Relaxed structures from a DFT study of Ir on B's site in BN (F-43m)

They can include metastable forms and reference structures, such as a clean host or a free molecule. Learned potentials proposed many of the starting structures, and made any amorphous part.

A periodic cell (B63IrN64, atomic moments summing to 1.6 μB), relaxed in r2SCAN with forces of up to 0.59 eV/Å left:
128
Lattice="-7.2194 0 7.2194 0 7.2194 7.2194 -7.2194 7.2194 0" pbc="T T T"
B -3.609 3.609 -0.001
B -1.804 3.615 1.809
N -2.707 2.706 2.707
N -4.513 4.512 2.706
N -6.323 6.323 2.695
N -8.115 8.115 2.696
B -5.417 1.803 3.615
B -3.61 3.609 3.611
B -9.03 5.409 3.62
B -5.417 5.416 3.606
B -1.803 5.415 3.615
B -7.219 7.218 3.605
B -3.609 7.221 3.611
B -9.021 9.021 3.606
B -5.409 9.029 3.619
B -7.217 10.829 3.611
N -4.512 2.706 4.512
N -6.317 4.515 4.506
N -2.707 4.511 4.512
N -8.122 6.316 4.509
N -4.516 6.316 4.506
N -9.923 8.121 4.506
N -6.316 8.121 4.509
N -8.122 9.923 4.507
B -9.033 3.622 5.413
B -5.416 3.616 5.411
B -10.816 5.405 5.413
B -7.219 5.416 5.413
B -3.617 5.415 5.411
B -9.022 7.22 5.413
B -5.416 7.218 5.412
B -10.822 9.022 5.412
B -7.22 9.021 5.413
B -3.623 9.032 5.412
B -9.022 10.822 5.412
B -5.406 10.816 5.412
N -6.316 2.717 6.315
N -8.122 4.515 6.315
N -4.514 4.513 6.31
N -9.923 6.316 6.315
N -6.317 6.317 6.315
N -2.718 6.317 6.315
N -11.721 8.121 6.315
N -8.121 8.12 6.316
N -4.516 8.122 6.315
N -9.924 9.924 6.31
N -6.316 9.923 6.314
N -8.12 11.72 6.315
B -7.218 3.615 7.22
B -3.609 3.61 7.216
B -9.023 5.415 7.221
B -5.415 5.414 7.218
Ir -14.429 7.226 7.226
B -10.823 7.22 7.22
B -7.219 7.218 7.22
B -3.617 7.218 7.219
B -9.024 9.023 7.219
B -5.416 9.023 7.221
B -12.577 9.08 7.233
B -7.22 10.822 7.22
B -9.08 12.577 7.23
N -8.119 2.718 8.121
N -9.924 4.513 8.124
N -6.316 4.515 8.122
N -11.72 6.318 8.122
N -8.121 6.317 8.122
N -4.516 6.316 8.122
N -9.923 8.122 8.122
N -6.318 8.12 8.122
N -2.719 8.119 8.121
N -8.123 9.922 8.122
N -4.514 9.924 8.124
N -11.693 9.965 8.12
N -9.964 11.694 8.12
N -6.319 11.721 8.12
N -13.333 8.325 8.278
N -8.327 13.33 8.279
B -5.406 3.621 9.028
B -10.823 5.414 9.028
B -7.219 5.416 9.027
B -3.624 5.405 9.028
B -9.023 7.219 9.028
B -5.417 7.219 9.028
B -10.817 9.032 9.028
B -7.219 9.022 9.028
B -3.616 9.023 9.028
B -9.033 10.815 9.027
B -5.415 10.823 9.027
B -12.583 7.247 9.058
B -14.41 9.074 9.059
B -7.247 12.583 9.06
B -9.074 14.412 9.06
N -8.122 4.515 9.929
N -9.924 6.315 9.929
N -6.317 6.317 9.928
N -8.121 8.12 9.928
N -4.516 8.122 9.929
N -9.927 9.926 9.927
N -6.317 9.923 9.929
N -11.732 11.731 9.927
N -11.699 8.127 9.955
N -13.531 9.958 9.955
N -8.129 11.699 9.954
N -9.959 13.529 9.954
B -7.219 7.219 10.837
B -9.03 9.029 10.82
B -10.83 10.828 10.829
B -7.223 10.828 10.83
B -12.629 12.627 10.821
B -10.829 14.435 10.83
N -8.116 6.322 11.741
N -9.956 8.127 11.702
N -6.322 8.116 11.743
N -11.731 9.926 11.729
N -8.129 9.956 11.702
N -13.531 11.701 11.702
N -9.927 11.73 11.729
N -11.701 13.529 11.702
B -9.074 7.247 12.603
B -7.249 9.076 12.603
B -14.41 12.584 12.603
B -12.582 14.41 12.603
N -8.328 8.327 13.383
N -13.331 13.33 13.383
N -9.964 9.963 13.536
N -11.694 11.693 13.536
B -9.082 9.082 14.427
B -12.575 12.576 14.426

A periodic cell (B63IrN64, charge +2), relaxed in r2SCAN with forces of up to 0.42 eV/Å left:
128
Lattice="-7.2194 0 7.2194 0 7.2194 7.2194 -7.2194 7.2194 0" pbc="T T T"
Ir -7.225 7.217 0.023
B -1.815 3.615 1.808
B -3.605 5.404 1.808
B -0.004 1.871 1.867
B -5.35 7.216 1.867
N -2.711 2.705 2.703
N -4.516 4.509 2.702
N -6.323 6.316 2.701
N -8.123 8.116 2.701
B -1.815 1.809 3.615
B -3.614 3.607 3.606
B -0.012 3.609 3.609
B -9.032 5.407 3.626
B -5.412 5.404 3.615
B -1.815 5.405 3.599
B -7.223 7.217 3.619
B -3.611 7.208 3.609
B -5.415 9.025 3.625
N -4.515 2.705 4.507
N -6.319 4.508 4.507
N -2.712 4.507 4.506
N -8.125 6.314 4.507
N -4.517 6.311 4.508
N -9.931 8.121 4.506
N -6.321 8.119 4.508
N -8.127 9.923 4.508
B -0.004 5.351 5.347
B -1.869 7.213 5.348
B -3.605 1.808 5.404
B -9.032 3.622 5.41
B -5.411 3.615 5.404
B -1.815 3.599 5.404
B -10.816 5.407 5.41
B -7.221 5.413 5.414
B -3.622 5.404 5.403
B -9.026 7.218 5.413
B -5.422 7.214 5.415
B -7.226 9.017 5.415
B -3.629 9.025 5.411
B -5.414 10.81 5.411
N -6.322 2.705 6.313
N -8.124 4.509 6.312
N -4.516 4.51 6.309
N -9.93 6.315 6.313
N -6.322 6.314 6.312
N -2.712 6.314 6.312
N -11.735 8.118 6.312
N -8.126 8.117 6.312
N -4.517 8.117 6.313
N -9.93 9.923 6.309
N -6.322 9.923 6.312
N -8.124 11.729 6.313
B -5.354 1.866 7.209
B -7.222 3.619 7.216
B -3.613 3.606 7.205
B -1.874 5.347 7.21
B -9.026 5.413 7.218
B -5.421 5.414 7.214
B -10.821 7.217 7.216
B -7.222 7.217 7.218
B -3.626 7.215 7.216
B -9.025 9.018 7.214
B -5.421 9.019 7.218
B -1.871 9.083 7.212
B -7.224 10.813 7.216
B -3.614 10.825 7.22
B -5.354 12.567 7.212
N -8.123 2.704 8.114
N -9.93 4.508 8.118
N -6.32 4.51 8.117
N -11.735 6.316 8.115
N -8.126 6.314 8.115
N -4.517 6.313 8.117
N -9.929 8.119 8.117
N -6.319 8.12 8.118
N -2.713 8.117 8.115
N -8.126 9.923 8.117
N -4.516 9.923 8.118
N -11.709 9.95 8.125
N -9.958 11.701 8.126
N -6.323 11.728 8.114
N -13.373 8.285 8.279
N -8.292 13.367 8.278
B -5.415 3.624 9.027
B -7.226 5.415 9.018
B -3.632 5.409 9.027
B -9.025 7.214 9.018
B -5.421 7.218 9.019
B -10.815 9.024 9.026
B -7.222 9.019 9.019
B -3.622 9.029 9.028
B -9.031 10.807 9.027
B -5.412 10.818 9.028
B -1.877 7.218 9.084
B -7.223 12.562 9.087
N -8.128 4.51 9.921
N -9.93 6.311 9.921
N -6.321 6.313 9.921
N -8.126 8.118 9.921
N -4.516 8.121 9.921
N -9.93 9.922 9.923
N -6.318 9.923 9.921
N -11.737 11.729 9.923
N -9.957 13.529 9.95
N -11.707 8.124 9.951
N -13.535 9.952 9.95
N -8.13 11.701 9.95
B -5.415 5.409 10.812
B -7.223 7.215 10.813
B -3.616 7.223 10.828
B -9.03 9.024 10.811
B -5.412 9.027 10.818
B -10.834 10.825 10.827
B -7.217 10.823 10.828
N -8.124 6.314 11.725
N -9.954 8.125 11.704
N -6.322 8.118 11.725
N -11.735 9.924 11.728
N -8.131 9.946 11.706
N -13.534 11.705 11.704
N -9.931 11.727 11.728
N -11.712 13.528 11.706
B -5.36 7.22 12.568
B -7.222 9.08 12.569
N -8.276 8.266 13.377
N -13.39 13.384 13.377
N -9.953 9.946 13.53
N -11.711 11.705 13.529

A periodic cell (B63IrN64, charge -2, atomic moments summing to 1.6 μB), relaxed in r2SCAN with forces of up to 0.53 eV/Å left:
128
Lattice="-7.2194 0 7.2194 0 7.2194 7.2194 -7.2194 7.2194 0" pbc="T T T"
N -2.707 2.706 2.709
N -4.513 4.512 2.708
N -6.319 6.319 2.714
N -8.119 8.119 2.714
B -3.61 3.609 3.613
B -5.42 5.42 3.61
B -7.219 7.219 3.605
B -9.018 9.017 3.61
N -4.513 2.705 4.515
N -6.316 4.514 4.513
N -2.706 4.513 4.515
N -8.123 6.315 4.514
N -4.514 6.316 4.513
N -9.925 8.121 4.512
N -6.316 8.122 4.513
N -8.122 9.924 4.512
B -5.42 3.61 5.421
B -7.221 5.413 5.414
B -3.609 5.42 5.421
B -9.026 7.217 5.414
B -5.413 7.221 5.414
B -10.829 9.017 5.421
B -7.217 9.025 5.414
B -9.018 10.828 5.421
N -6.32 2.72 6.318
N -8.123 4.515 6.316
N -4.513 4.514 6.316
N -9.924 6.315 6.316
N -6.317 6.317 6.318
N -2.719 6.32 6.319
N -11.72 8.117 6.319
N -8.121 8.121 6.318
N -4.515 8.123 6.316
N -9.925 9.924 6.316
N -6.315 9.923 6.316
N -8.118 11.717 6.319
B -7.222 3.607 7.224
B -9.027 5.411 7.221
B -5.412 5.412 7.224
B -10.832 7.216 7.224
B -7.219 7.219 7.222
B -3.607 7.222 7.224
B -9.026 9.025 7.224
B -5.412 9.026 7.221
B -10.829 10.829 7.227
B -7.216 10.83 7.224
B -12.612 9.048 7.252
B -9.046 12.609 7.252
N -8.123 2.725 8.124
N -9.924 4.514 8.126
N -6.315 4.514 8.124
N -11.715 6.315 8.124
N -8.121 6.317 8.122
N -4.514 6.315 8.124
N -9.924 8.122 8.124
N -6.318 8.121 8.122
N -2.724 8.122 8.124
N -8.123 9.923 8.124
N -4.514 9.923 8.126
N -11.699 9.959 8.123
N -9.959 11.698 8.123
N -6.315 11.713 8.124
N -13.346 8.316 8.315
N -8.313 13.34 8.317
B -9.019 3.614 9.024
B -10.825 5.419 9.024
B -7.218 5.412 9.029
B -12.619 7.244 9.036
B -9.026 7.22 9.029
B -5.413 7.218 9.029
B -14.414 9.04 9.037
B -10.827 9.028 9.032
B -7.22 9.025 9.029
B -3.613 9.019 9.024
B -12.629 10.831 9.033
B -9.029 10.825 9.033
B -5.42 10.824 9.024
B -10.832 12.628 9.033
B -7.244 12.616 9.038
B -9.038 14.413 9.037
N -8.122 4.515 9.929
N -9.924 6.316 9.929
N -6.315 6.315 9.925
N -8.123 8.123 9.925
N -4.515 8.121 9.929
N -9.928 9.927 9.924
N -6.316 9.923 9.929
N -11.73 11.73 9.925
N -11.701 8.121 9.957
N -13.537 9.957 9.958
N -8.122 11.7 9.958
N -9.957 13.535 9.957
B -9.017 5.421 10.836
B -10.832 7.228 10.829
B -7.219 7.219 10.837
B -12.629 9.029 10.831
B -9.032 9.032 10.824
B -5.421 9.016 10.836
B -14.429 10.825 10.828
B -10.829 10.829 10.83
B -7.229 10.832 10.828
B -12.626 12.625 10.824
B -9.029 12.628 10.832
B -10.826 14.429 10.828
N -8.117 6.321 11.726
N -9.966 8.127 11.692
N -6.321 8.117 11.727
N -11.732 9.925 11.726
N -8.127 9.967 11.691
N -13.531 11.689 11.691
N -9.926 11.732 11.727
N -11.691 13.529 11.692
B -9.058 7.26 12.614
B -10.836 9.037 12.632
B -7.26 9.06 12.613
B -12.62 10.822 12.631
B -9.037 10.835 12.632
B -14.398 12.597 12.613
B -10.822 12.62 12.632
B -12.6 14.396 12.614
N -8.375 8.38 13.327
N -13.284 13.277 13.328
N -9.973 9.972 13.539
N -11.685 11.684 13.539
Ir -7.218 7.22 14.332
B -9.051 9.053 14.424
B -10.829 10.828 14.431
B -12.607 12.604 14.424

A periodic cell (B63IrN64, charge -4), relaxed in r2SCAN with forces of up to 0.43 eV/Å left:
128
Lattice="-7.2194 0 7.2194 0 7.2194 7.2194 -7.2194 7.2194 0" pbc="T T T"
N -2.707 2.705 2.705
N -4.513 4.512 2.703
N -6.316 6.316 2.728
N -8.122 8.122 2.728
B -3.61 3.609 3.61
B -5.423 5.423 3.61
B -7.22 7.218 3.604
B -9.015 9.015 3.611
N -4.512 2.705 4.511
N -6.317 4.514 4.512
N -2.706 4.512 4.511
N -8.124 6.315 4.514
N -4.514 6.316 4.511
N -9.925 8.121 4.511
N -6.315 8.123 4.513
N -8.121 9.924 4.512
B -5.423 3.611 5.425
B -7.224 5.41 5.411
B -3.611 5.422 5.425
B -9.029 7.216 5.412
B -5.41 7.223 5.411
B -10.827 9.014 5.426
B -7.215 9.028 5.41
B -9.016 10.828 5.425
N -6.314 2.733 6.315
N -8.123 4.514 6.314
N -4.513 4.512 6.316
N -9.924 6.314 6.314
N -6.317 6.317 6.316
N -2.733 6.314 6.315
N -11.706 8.124 6.316
N -8.121 8.121 6.317
N -4.515 8.124 6.314
N -9.926 9.926 6.315
N -6.315 9.923 6.314
N -8.123 11.705 6.316
B -7.218 3.603 7.221
B -9.028 5.409 7.215
B -5.409 5.409 7.224
B -10.834 7.22 7.22
B -7.219 7.218 7.22
B -3.604 7.219 7.22
B -12.642 9.017 7.24
B -9.03 9.029 7.223
B -5.41 9.028 7.216
B -10.828 10.829 7.233
B -7.219 10.834 7.221
B -9.016 12.641 7.239
N -8.12 2.73 8.121
N -9.925 4.514 8.121
N -6.314 4.515 8.123
N -11.709 6.317 8.12
N -8.121 6.316 8.119
N -4.515 6.314 8.123
N -9.923 8.123 8.123
N -6.318 8.12 8.119
N -2.73 8.119 8.121
N -8.124 9.922 8.123
N -4.513 9.925 8.12
N -11.695 9.962 8.12
N -9.962 11.696 8.12
N -6.319 11.709 8.121
N -13.309 8.35 8.356
N -8.349 13.307 8.355
B -9.016 3.611 9.017
B -10.827 5.424 9.016
B -7.215 5.409 9.03
B -12.643 7.238 9.017
B -9.029 7.222 9.03
B -5.409 7.215 9.03
B -14.42 9.014 9.017
B -10.833 9.031 9.034
B -7.223 9.029 9.03
B -3.611 9.014 9.016
B -12.626 10.824 9.034
B -9.032 10.832 9.034
B -5.425 10.826 9.016
B -10.825 12.625 9.035
B -7.238 12.643 9.017
B -9.015 14.418 9.019
N -8.122 4.512 9.923
N -9.926 6.316 9.924
N -6.314 6.314 9.922
N -8.125 8.124 9.921
N -4.513 8.122 9.923
N -9.927 9.926 9.926
N -6.317 9.925 9.924
N -11.731 11.73 9.927
N -11.694 8.121 9.964
N -13.537 9.964 9.964
N -8.122 11.692 9.964
N -9.964 13.536 9.964
B -9.014 5.423 10.827
B -10.829 7.235 10.831
B -7.22 7.219 10.834
B -12.626 9.032 10.826
B -9.031 9.031 10.835
B -5.424 9.014 10.827
B -14.422 10.829 10.831
B -10.829 10.828 10.831
B -7.237 10.828 10.832
B -12.626 12.626 10.834
B -9.031 12.625 10.825
B -10.83 14.421 10.831
N -8.122 6.316 11.704
N -9.963 8.119 11.694
N -6.316 8.121 11.704
N -11.731 9.927 11.73
N -8.121 9.962 11.695
N -13.538 11.694 11.693
N -9.927 11.731 11.729
N -11.695 13.537 11.694
B -9.015 7.238 12.645
B -10.825 9.032 12.628
B -7.236 9.011 12.649
B -12.626 10.834 12.628
B -9.033 10.825 12.628
B -14.421 12.644 12.647
B -10.834 12.625 12.628
B -12.644 14.421 12.647
N -8.36 8.359 13.305
N -13.299 13.297 13.303
N -9.965 9.964 13.536
N -11.691 11.691 13.537
Ir -7.217 7.218 14.42
B -9.011 9.01 14.424
B -10.827 10.828 14.418
B -12.649 12.648 14.423

A periodic cell (B63IrN64, charge -3, atomic moments summing to 0.8 μB), relaxed in r2SCAN with forces of up to 0.73 eV/Å left:
128
Lattice="-7.2194 0 7.2194 0 7.2194 7.2194 -7.2194 7.2194 0" pbc="T T T"
N -2.706 2.705 2.705
N -4.514 4.512 2.705
N -6.321 6.318 2.72
N -8.119 8.117 2.719
B -3.609 3.61 3.611
B -5.42 5.424 3.609
B -7.219 7.218 3.604
B -9.015 9.018 3.609
N -4.514 2.704 4.513
N -6.317 4.514 4.513
N -2.706 4.513 4.512
N -8.124 6.314 4.514
N -4.516 6.317 4.512
N -9.925 8.121 4.513
N -6.317 8.121 4.514
N -8.121 9.922 4.512
B -5.42 3.608 5.424
B -7.222 5.411 5.412
B -3.611 5.424 5.423
B -9.027 7.216 5.413
B -5.412 7.221 5.412
B -10.831 9.018 5.424
B -7.217 9.026 5.412
B -9.015 10.827 5.423
N -6.32 2.724 6.319
N -8.124 4.516 6.315
N -4.514 4.513 6.316
N -9.922 6.314 6.315
N -6.319 6.316 6.318
N -2.73 6.317 6.321
N -11.717 8.117 6.319
N -8.122 8.119 6.318
N -4.517 8.122 6.315
N -9.925 9.923 6.316
N -6.315 9.92 6.315
N -8.121 11.707 6.321
B -7.222 3.607 7.223
B -9.027 5.411 7.22
B -5.411 5.411 7.223
B -10.832 7.216 7.223
B -7.219 7.218 7.221
B -3.608 7.218 7.219
B -9.027 9.027 7.223
B -5.412 9.025 7.218
B -10.829 10.829 7.232
B -7.22 10.829 7.219
B -9.024 12.632 7.239
B -12.619 9.04 7.26
N -8.12 2.73 8.121
N -9.924 4.514 8.123
N -6.316 4.516 8.122
N -11.71 6.318 8.12
N -8.121 6.317 8.12
N -4.517 6.314 8.124
N -9.922 8.122 8.122
N -6.319 8.119 8.121
N -2.724 8.118 8.119
N -8.124 9.921 8.124
N -4.515 9.922 8.122
N -11.697 9.96 8.125
N -9.961 11.696 8.126
N -6.32 11.712 8.12
N -13.333 8.329 8.334
N -8.312 13.34 8.322
B -9.015 3.612 9.02
B -10.827 5.423 9.02
B -7.217 5.411 9.03
B -12.632 7.243 9.024
B -9.027 7.221 9.03
B -5.412 7.215 9.03
B -14.414 9.029 9.026
B -10.826 9.029 9.036
B -7.223 9.025 9.03
B -3.611 9.016 9.018
B -12.628 10.831 9.036
B -9.031 10.826 9.032
B -5.421 10.826 9.019
B -10.831 12.626 9.031
B -7.242 12.624 9.033
B -9.032 14.412 9.034
N -8.122 4.513 9.923
N -9.925 6.317 9.923
N -6.314 6.315 9.922
N -8.123 8.124 9.922
N -4.514 8.12 9.925
N -9.927 9.927 9.927
N -6.318 9.923 9.926
N -11.73 11.731 9.927
N -11.697 8.123 9.96
N -13.535 9.961 9.961
N -8.123 11.698 9.959
N -9.958 13.533 9.958
B -9.014 5.425 10.827
B -10.829 7.234 10.83
B -7.224 7.215 10.834
B -12.627 9.031 10.831
B -9.035 9.027 10.83
B -5.422 9.016 10.833
B -14.424 10.828 10.83
B -10.83 10.827 10.831
B -7.232 10.831 10.828
B -12.631 12.622 10.83
B -9.03 12.626 10.83
B -10.827 14.425 10.829
N -8.12 6.318 11.699
N -9.965 8.122 11.692
N -6.321 8.117 11.721
N -11.731 9.926 11.73
N -8.126 9.966 11.692
N -13.535 11.692 11.692
N -9.926 11.731 11.728
N -11.693 13.531 11.694
B -10.83 9.03 12.628
B -7.26 9.056 12.618
B -12.628 10.827 12.628
B -9.036 10.832 12.63
B -10.825 12.621 12.631
B -12.605 14.397 12.619
B -9.007 7.232 12.652
B -14.427 12.648 12.651
N -8.362 8.377 13.323
N -13.289 13.293 13.327
N -9.972 9.971 13.536
N -11.687 11.686 13.536
Ir -7.235 7.206 14.373
B -9.034 9.043 14.42
B -10.829 10.828 14.424
B -12.618 12.623 14.422

A periodic cell (B63IrN64, charge -1, atomic moments summing to 2.4 μB), relaxed in r2SCAN with forces of up to 0.21 eV/Å left:
128
Lattice="-7.2194 0 7.2194 0 7.2194 7.2194 -7.2194 7.2194 0" pbc="T T T"
N -2.707 2.706 2.707
N -4.513 4.513 2.706
N -6.318 6.318 2.712
N -8.12 8.12 2.714
B -3.61 3.609 3.611
B -5.418 5.417 3.612
B -7.219 7.218 3.607
B -9.021 9.021 3.613
N -4.513 2.706 4.512
N -6.315 4.511 4.512
N -2.707 4.512 4.512
N -8.122 6.316 4.513
N -4.512 6.314 4.512
N -9.927 8.123 4.512
N -6.317 8.121 4.513
N -8.123 9.926 4.512
B -5.418 3.609 5.42
B -10.819 5.407 5.41
B -7.219 5.413 5.413
B -3.609 5.418 5.419
B -9.025 7.219 5.413
B -5.413 7.219 5.413
B -10.829 9.02 5.419
B -7.22 9.024 5.414
B -3.619 9.03 5.41
B -9.021 10.829 5.419
B -5.408 10.818 5.41
N -6.32 2.711 6.317
N -8.122 4.515 6.315
N -4.512 4.512 6.313
N -9.924 6.317 6.316
N -6.317 6.317 6.316
N -2.711 6.319 6.318
N -11.726 8.118 6.317
N -8.121 8.121 6.316
N -4.515 8.122 6.316
N -9.926 9.926 6.313
N -6.317 9.923 6.316
N -8.118 11.725 6.317
B -7.218 3.608 7.22
B -9.025 5.413 7.22
B -5.413 5.412 7.219
B -10.831 7.219 7.221
B -7.219 7.218 7.22
B -3.608 7.218 7.219
Ir -0.001 7.217 7.217
B -9.026 9.025 7.22
B -5.414 9.024 7.22
B -12.597 9.06 7.248
B -10.829 10.828 7.224
B -7.22 10.83 7.221
B -9.061 12.596 7.249
N -8.119 2.714 8.118
N -9.925 4.512 8.122
N -6.316 4.515 8.121
N -11.725 6.318 8.119
N -8.121 6.317 8.121
N -4.515 6.316 8.121
N -9.924 8.122 8.121
N -6.318 8.12 8.121
N -2.714 8.118 8.119
N -8.123 9.923 8.121
N -4.513 9.925 8.122
N -11.696 9.962 8.126
N -9.963 11.695 8.126
N -6.319 11.725 8.119
N -13.332 8.327 8.328
N -8.326 13.331 8.326
B -9.021 3.609 9.022
B -10.828 5.416 9.022
B -7.219 5.413 9.027
B -9.025 7.219 9.027
B -5.413 7.219 9.027
B -10.82 9.029 9.032
B -7.22 9.025 9.027
B -3.61 9.021 9.022
B -12.629 10.838 9.032
B -9.029 10.82 9.032
B -5.417 10.828 9.022
B -10.838 12.628 9.032
B -12.598 7.249 9.062
B -14.409 9.059 9.062
B -7.25 12.597 9.062
B -9.059 14.409 9.061
N -8.124 4.512 9.925
N -9.926 6.314 9.925
N -6.317 6.317 9.923
N -8.122 8.121 9.924
N -4.512 8.123 9.925
N -9.927 9.927 9.926
N -6.315 9.926 9.925
N -11.731 11.73 9.926
N -11.696 8.124 9.962
N -13.534 9.962 9.961
N -8.124 11.695 9.962
N -9.962 13.534 9.961
B -9.021 5.417 10.829
B -10.829 7.224 10.83
B -7.219 7.219 10.834
B -12.628 9.03 10.839
B -9.03 9.03 10.821
B -5.417 9.021 10.829
B -14.433 10.829 10.83
B -10.829 10.829 10.83
B -7.225 10.828 10.83
B -12.628 12.628 10.82
B -9.03 12.628 10.838
B -10.829 14.432 10.83
N -8.12 6.318 11.725
N -9.963 8.126 11.695
N -6.318 8.12 11.724
N -11.731 9.927 11.73
N -8.126 9.962 11.695
N -13.531 11.695 11.694
N -9.927 11.731 11.73
N -11.696 13.531 11.695
B -9.061 7.251 12.597
B -7.252 9.06 12.598
B -9.031 10.838 12.63
B -14.406 12.596 12.597
B -12.598 14.406 12.598
N -8.329 8.329 13.332
N -13.33 13.328 13.332
N -9.963 9.962 13.534
N -11.695 11.694 13.532
B -9.062 9.061 14.408
B -10.829 10.829 14.433
B -12.596 12.595 14.407

A periodic cell (B63IrN64, charge +1, atomic moments summing to 0.8 μB), relaxed in r2SCAN with forces of up to 0.39 eV/Å left:
128
Lattice="-7.2194 0 7.2194 0 7.2194 7.2194 -7.2194 7.2194 0" pbc="T T T"
B -3.609 3.61 0.003
B -3.618 1.811 1.815
B -5.409 3.6 1.815
B -1.807 3.618 1.815
B -3.599 5.41 1.816
N -2.706 2.708 2.713
N -4.51 4.511 2.712
N -6.318 6.319 2.707
N -8.118 8.119 2.704
B -5.41 1.808 3.615
B -7.217 3.615 3.608
B -3.609 3.61 3.615
B -9.024 5.412 3.619
B -5.411 5.412 3.617
B -1.806 5.411 3.615
B -10.823 7.221 3.608
B -7.219 7.22 3.617
B -3.615 7.218 3.607
B -9.024 9.026 3.616
B -5.411 9.026 3.62
B -7.218 10.824 3.608
N -4.511 2.707 4.519
N -6.315 4.513 4.512
N -2.705 4.512 4.518
N -8.121 6.316 4.512
N -4.513 6.318 4.513
N -9.925 8.123 4.512
N -6.316 8.122 4.512
N -8.121 9.925 4.512
B -9.034 3.628 5.413
B -5.412 3.618 5.415
B -10.81 5.403 5.414
B -7.217 5.417 5.418
B -3.616 5.412 5.413
B -9.021 7.22 5.417
B -5.417 7.219 5.418
B -10.821 9.025 5.415
B -7.219 9.021 5.418
B -3.627 9.034 5.412
B -9.023 10.822 5.414
B -5.402 10.81 5.412
N -6.323 2.711 6.319
N -8.122 4.515 6.317
N -4.511 4.514 6.318
N -9.923 6.316 6.317
N -6.317 6.318 6.318
N -2.711 6.323 6.32
N -11.729 8.114 6.321
N -8.121 8.121 6.318
N -4.514 8.123 6.317
N -9.924 9.926 6.316
N -6.314 9.924 6.316
N -8.113 11.727 6.321
B -7.223 3.621 7.225
B -3.608 3.609 7.217
B -9.023 5.416 7.225
B -5.416 5.418 7.222
B -10.818 7.215 7.225
B -7.218 7.22 7.223
B -3.618 7.225 7.225
B -9.021 9.022 7.221
B -5.415 9.023 7.225
B -12.585 9.074 7.229
B -7.214 10.817 7.225
B -9.07 12.586 7.228
N -8.125 2.716 8.123
N -9.924 4.513 8.128
N -6.317 4.516 8.124
N -11.721 6.313 8.124
N -8.12 6.317 8.123
N -4.512 6.318 8.123
N -9.923 8.121 8.124
N -6.316 8.121 8.125
N -2.715 8.127 8.124
N -11.707 9.95 8.126
N -8.12 9.924 8.125
N -4.512 9.925 8.126
N -9.948 11.709 8.123
N -6.311 11.72 8.123
N -13.393 8.268 8.266
N -8.262 13.391 8.267
B -5.411 3.623 9.028
B -7.221 5.418 9.028
B -3.62 5.412 9.028
B -9.02 7.217 9.028
B -5.416 7.221 9.028
B -10.815 9.026 9.029
B -7.216 9.021 9.028
B -9.025 10.818 9.028
B -7.214 1.854 9.069
B -12.587 7.221 9.069
B -1.851 7.217 9.068
B -7.22 12.586 9.068
N -8.121 4.515 9.932
N -9.922 6.317 9.933
N -6.315 6.317 9.93
N -11.711 8.125 9.944
N -8.121 8.122 9.931
N -4.514 8.123 9.932
N -13.531 9.948 9.945
N -9.926 9.928 9.923
N -6.315 9.923 9.932
N -11.729 11.731 9.923
N -8.122 11.711 9.944
N -9.946 13.533 9.945
B -7.217 7.22 10.833
B -9.031 9.031 10.814
B -10.828 10.829 10.828
B -12.625 12.626 10.815
N -8.114 6.325 11.746
N -9.96 8.131 11.699
N -6.322 8.116 11.747
N -11.731 9.925 11.726
N -8.131 9.963 11.698
N -13.527 11.696 11.699
N -9.924 11.733 11.726
N -11.695 13.526 11.699
B -9.094 7.247 12.587
B -7.248 9.097 12.585
B -14.41 12.562 12.586
B -12.563 14.41 12.585
N -8.339 8.344 13.377
N -13.316 13.312 13.376
N -9.967 9.967 13.535
N -11.691 11.691 13.536
Ir -7.218 7.217 14.356
B -9.095 9.097 14.434
B -12.562 12.562 14.436
